First-principles data

crystal; symmetry; case; theory; remark; result; expt.
HgS; P3_221, No. 154; -; PBE; -; lowest ω_opt(Γ) (< 0 if imaginary) 33.95 1/cm; -
AuCuSi4Ti2; P-4m2, No. 115; -; PBEsol; -; "D_calc 6.862 g cm⁻³; mean nearest-neighbour distance 2.570 Å; lattice parameter along the a axis 3.622 Å; unit cell dimension c 8.643 Å; ⟨dNN⟩ (Ti site, 12-fold coordination) 2.758 Å"; -
CoTa2; I4/mcm, No. 140; -1% biaxial strain in the (001) plane; PBE; -; mean atomic volume 15.4 Å3/atom; unstrained CoTa2 (I4/mcm): volume = 15.49 Å³/atom (diffraction)
O5TiW; Pm, No. 6; -; r²SCAN; -; "D_calc 5.688 g cm⁻³; mean nearest-neighbour distance 1.882 Å; lattice parameter along the a axis 3.803 Å; b 3.762 Å; unit cell dimension c 6.638 Å; conventional unit cell angle β 106.6 deg"; -
HfN; Fm-3m, No. 225; on the lattice of TiN; PBEsol; -; bulk modulus B0 637 GPa; unstrained HfN (rock salt, Fm-3m): bulk modulus = 306 GPa
NbO4Y; I-4m2, No. 119; -; MACE-MPA-0 (machine-learned potential); without LO-TO splitting; ω_max(Γ) 635 1/cm; NbO4Y (M fergusonite (monoclinic), C2/c): highest zone-centre phonon = 832 cm⁻¹ (Raman-active modes only, Raman spectroscopy)
Cu3S2Se; P3m1, No. 156; at 3 GPa; vdW-DF; -; mean atomic volume 19.4 Å3/atom; -
tetragonal BaO3Ti; -; -1% biaxial strain in the (001) plane; rigid-ion Morse (force field); doubtful; mean atomic volume 12.7 Å3/atom; unstrained BaO3Ti (P4mm): volume = 12.81 Å³/atom (298 K, diffraction)
AlMnNiTa; F-43m, No. 216; -; PET-OMat-S (machine-learned potential); -; E_form -0.33 eV atom⁻¹; -
C7HfTi6; R-3m, No. 166; -4.5% biaxial strain in the (0001) plane; PBE; -; theoretical electronic band gap 0.00 eV; -
Pd2CoNiSn2Si2; Pm; -; MACE-MPA-0 (machine-learned potential); -; E_form -0.27 eV atom⁻¹; -
CoNi4Si10; I4/mmm, No. 139; -2% uniaxial strain along [100]; SevenNet-l3i5 (machine-learned potential); -; mean atomic volume 13.2 Å3/atom; -
2H-WSe2; P63/mmc; -3.6% uniaxial strain along [0001]; optB88-vdW; -; lowest ω_opt(Γ) (< 0 if imaginary) 29.06 1/cm; -
CoTi; Pm-3m, No. 221; +1.5% biaxial strain in the (001) plane; r²SCAN; -; "DOS near EF (about ±0.2 eV) 0.601 states/eV per atom; average Fermi velocity 4.129 10⁵ m/s; near-EF spin polarization 64.56 %; largest on-site spin moment 1.405 μB; total energy per atom referenced to zero strain 5.090 meV per atom; mean in-plane stress (negative in compression) 4.396 GPa"; -
BiNaO6Ti2; P4mm, No. 99; at 8 GPa; LDA; -; ΔV/V -5.452 %; -
monoclinic Ge2In2O7; -; +1.6% uniaxial strain along [100]; PET-OMat-S (machine-learned potential); -; mean atomic volume 13.6 Å3/atom; unstrained Ge2In2O7 (C2/m): volume = 12.73 Å³/atom (300 K, diffraction)